DFT results

L12 Pd3Fe (space group Pm-3m, no. 221) / EAM (force field) / volume per atom: 14.0 A^3/atom
VB4 (space group C2/m) / GAM / volume per atom: 7.5 A^3/atom
PdBaTe (space group P-6m2, no. 187) / GGA-PBEsol / volume per atom: 28.2 A^3/atom
Ir2SmSi2 (space group I4/mmm, no. 139) / MACE-MPA-0 (machine-learned potential) / volume per atom: 17.0 A^3/atom
Cd6S3Se2Te (space group R3m) / GGA-PBEsol / volume per atom: 27.3 A^3/atom
IrPtAl4 (space group C2/m) / r²SCAN / volume per atom: 14.3 A^3/atom
Ir6WTa (space group P-6m2, no. 187) / rMS-RPBEl / volume per atom: 14.5 A^3/atom
TaZrLuO6 (space group P42nm, no. 102) / r²SCAN+rVV10 / volume per atom: 12.7 A^3/atom
CuCa2 (space group I4/mmm, no. 139) / TM / volume per atom: 27.5 A^3/atom
Ni2Pt (space group Cmcm, no. 63) / HSE03 / volume per atom: 12.9 A^3/atom
MgZn4O5 (space group R-3m) / SevenNet-0 (machine-learned potential) / volume per atom: 10.1 A^3/atom
VCa2AsO7 (space group Cm, no. 8), +1% [100] uniaxial strain / mBEEF / volume per atom: 15.1 A^3/atom
vacancy-ordered double perovskite Cs2ZrBr6 (space group Fm-3m) / LDA / volume per atom: 32.0 A^3/atom
C (space group Fd-3m) / r²SCAN+rVV10 / volume per atom: 5.6 A^3/atom; vs lab value: volume 5.67 Å³/atom (diffraction)
ZnMg4O5 (space group I4/mmm, no. 139), 6 GPa / GGA-PBEsol / volume per atom: 9.1 A^3/atom
ZnMoNb2 (space group P4/mmm, no. 123) / MS0 / volume per atom: 16.2 A^3/atom
zinc(II) selenide (space group R3m, no. 160) / GGA-PBEsol / volume per atom: 22.4 A^3/atom; vs lab value: ZnSe (F-43m): volume 22.76 Å³/atom (diffraction)
Cu3RhHf2 (space group P4mm, no. 99), 4 GPa / r²SCAN / volume per atom: 14.8 A^3/atom
sperrylite (platinum diarsenide) / PET-OMAD-S (machine-learned potential) / volume per atom: 17.9 A^3/atom; vs lab value: volume 17.70 Å³/atom (diffraction)
CoSnGe (space group F-43m) / GGA-PBEsol / volume per atom: 16.9 A^3/atom
GaY3O6 (space group Cmc21, no. 36) / LDA / volume per atom: 12.7 A^3/atom
Mg2Pt4Zn2B (space group I4/mmm) / r²SCAN / volume per atom: 14.5 A^3/atom
SnHgPb2Se4 (space group R-3m, no. 166) / r²SCAN / volume per atom: 27.4 A^3/atom
Ge4S2SeTe (space group Cm) / r²SCAN (remark: doubtful: it relaxed to a cell whose proportions differ from the given one's by over 8%) / volume per atom: 24.2 A^3/atom
AlPt2La (space group R-3m, no. 166) / PET-OMAD-S (machine-learned potential) / volume per atom: 20.5 A^3/atom
ScLiS2 (space group I41/amd, no. 141) / r²SCAN / volume per atom: 17.8 A^3/atom
Nb6MoZn (space group I4/mmm) / HSEsol / volume per atom: 16.8 A^3/atom
copper indium diselenide (space group P3m1, no. 156) / GGA-PBEsol / volume per atom: 24.1 A^3/atom; vs lab value: CuInSe2 (I-42d): volume 24.24 Å³/atom (diffraction)
CsInCl3 (space group Fm-3m) / GGA-PBEsol / volume per atom: 32.2 A^3/atom
SnTiZrS6 (space group P3m1, no. 156), -2% [11-20] uniaxial strain / r²SCAN+D3(BJ) / volume per atom: 21.4 A^3/atom
Pb3La6O2 (space group I4/mmm, no. 139) / MACE-MPA-0 (machine-learned potential) / volume per atom: 29.9 A^3/atom
Zr3Te2Se (space group R32, no. 155) / optB88-vdW / volume per atom: 23.5 A^3/atom